Task: estimate the HSE06 hybrid DFT result for Pt₂Ni₂GeSi (No. 99).
Answer: volume 13.0 Å³/atom

As measured, CdS (F-43m) has a volume of 24.81 Å³/atom (diffraction).
Q: What does PBEsol+D3 give for CdS (P42/mnm)?
A: The volume is 25.2 Å³/atom.